PBEsol gives LaSi2TaO8 [I-4m2] an incompressibility of 195 GPa.

PBE gives TiS2 [P-3m1, No. 164] (remark: doubtful) a DOS within ~0.2 eV of EF of 0.180 states/eV per atom.

PBE gives SnSi3O8 [Pmmm] a heat of formation of -2.1 eV per atom.

LDA gives Y4SeSTe4 [Imm2, No. 44] a hole effective mass (harmonic mean over directions) of 0.209 m₀, a highest phonon frequency at q = 0 for the cell used in the calculation of 352.6 cm⁻¹ and an Y2SeTe2–Y2STe2 mixing energy (P-6m2 endmembers as reference) of -1.745 meV atom⁻¹.

PBE gives the (11-20) surface of In4AlP2As3 [R3m] (6.4 Å film) an ionisation energy of 5.1 eV.

PBE predicts that the point defect Na_Zr in HfZrTiN3 [P3m1, No. 156] (on 1 of 4 sublattice sites) has a substitution energy of 2.1 eV.

WC gives Mg3CoSi2O8 [Pmc21, No. 26] (remark: doubtful) a DOS within ~0.4 eV of EF of 0.255 states/eV per atom and an electron spin polarization in an energy window around EF of -99.96 %.

PBEsol gives BaAu2 [P6/mmm, No. 191] (remark: doubtful) a DOS within ~0.2 eV of EF of 0.320 states/eV per atom.

HSE06@PBE gives PbSb2O6-type CaSb2O6(11-20) surface [P-31m, No. 162] (7.9-Å-thick slab) an ionisation energy of 8.5 eV.

LDA (VWN) gives ε-TiH2(101) surface (5.1-Å-thick slab) (remark: doubtful: it includes the strain energy of another functional's geometry) an E_surf of 1.8 J/m².

PBEsol predicts that the point defect C_i (q = 0) in rock salt HfN (calculated in a cell of 32 atoms) has a displacement d_max of the most displaced host atom of 1.397 Å.

PBE predicts that the point defect Bi_Sn in SnGeSi8 [R3m, No. 160] (on 1 of 4 sublattice sites) has a substitution energy of 1.0 eV.

r2SCAN predicts that MgZn4O5(100) surface [C2/m, No. 12] (13.0-Å-thick slab) has an E_surf of 2.2 J/m².

In experiments on GaAs (F-43m), the volume is 22.59 Å³/atom (diffraction). PET-OMAD-S (machine-learned potential) gives wurtzite GaAs [P63mc] a volume per atom of 23 Å^3/atom.

PBE predicts that ZnAlCrS4 [Imma, No. 74] has a calculated electronic band gap of 0.9 eV.

LDA gives the (110) surface of ZrPtSi [F-43m] (10.7 Å film) (remark: doubtful: the gap is so narrow that the bands may be crossed or inverted) a calculated Eg^dir of 0.185 eV.

PBEsol predicts that the point defect Si_Ir (q = 0) in Hf2IrPtSi2 [Pmc21, No. 26] (calculated in a cell of 24 atoms) has a DOS within ~0.4 eV of EF of 0.388 states/eV per atom.

PBE+D3(BJ) gives Ga13C2(11-20) surface [R-3m, No. 166] (7.6-Å-thick slab) (remark: doubtful: it includes the strain energy of another functional's geometry) an E_surf of 1.1 J/m².

PET-OMat-S (machine-learned potential) predicts that AuCuSn2 [P-3m1, No. 164] has an incompressibility of 73 GPa.

Measurements on PbCl2 (orthorhombic, Pnma) find a band gap of 4.88 eV (298 K). HSE06 predicts that PbCl2 [Fm-3m] has a calculated electronic band gap of 4.3 eV.

PBE predicts that Ca2VTaO6 [P4/mmm] has a crystallographic density Dx of 5.514 g/cm3, an avg. NN distance rNN of 2.133 Å, an a of 5.582 Å, a lattice parameter c of 3.944 Å and an average distance from Ca to its 12 nearest neighbors of 2.790 Å.

Experiment gives CaSe (Fm-3m) an electron affinity of 2.32 eV (temperature dependence of conductivity and thermionic emission). r2SCAN gives NaCl-type CaSe(110) surface (10.4-Å-thick slab) an E_vac − E_CBM of 2.3 eV.

PBEsol predicts that the point defect V_O (q = 0) (site 2 of 4) in ZrTi3O8 [P2/m, No. 10] (calculated in a cell of 48 atoms) has a calculated width of the largest electronic gap close to EF of 2.227 eV and a calculated ε(lowest unoccupied) − ε(highest occupied) of 0.000 eV.

LDA predicts that the point defect Bi_Pb in rock salt PbSe [Fm-3m, No. 225] (x_Bi = 12.5%) (remark: doubtful) has a total spin magnetic moment of the cell of 0.001 Bohr magnetons and a largest atomic spin magnetic moment of 0.000 Bohr magnetons.

PBEsol gives Pt substituting for Ni (site 1 of 2) in BaHfNi4Al6 [P6/mmm] (1 in 12) a DOS within ~0.4 eV of EF of 0.581 states/eV per atom.

LDA gives an ultrathin sheet of Cd3Br4Cl2 [P-1, No. 2] (1L nanosheet) an ionisation energy of 7.5 eV.

r2SCAN gives the (0001) surface of Li2AgP [P63/mmc] (7.7 Å film) (remark: doubtful: it includes the strain energy of another functional's geometry) an E_surf of 0.5 J/m².

PET-OMat-S (machine-learned potential) predicts that the point defect Fe_Ga (next to 1 As and 3 Sb) in InGa2SbAs2 [P3m1, No. 156] (on 1 of 8 sublattice sites) has a substitution energy of 1.7 eV.

PBE predicts that Zr2CSe(11-20) surface [R-3m, No. 166] (3.5-Å-thick slab) has a DOS within ~0.2 eV of EF of 0.822 states/eV per atom.

WC gives a (010) slab of Ta2O5 (ca. 13 Å thick) an ionisation energy of 5.6 eV.

PBE+D3(BJ) gives an ultrathin sheet of MoSeTe [P63mc, No. 186] (4 layers thick) (remark: doubtful) a workfunction of 3.4 eV.

optB86b-vdW gives the point defect S_W (q = 0) in WMoS2Se2 [P3m1, No. 156] (calculated in a cell of 24 atoms) (remark: doubtful: the moment doesn't fit the electron count, so bands are partly filled on this k-mesh) a total spin magnetic moment of the cell of 0.542 Bohr magnetons and a largest atomic spin magnetic moment of 0.080 Bohr magnetons.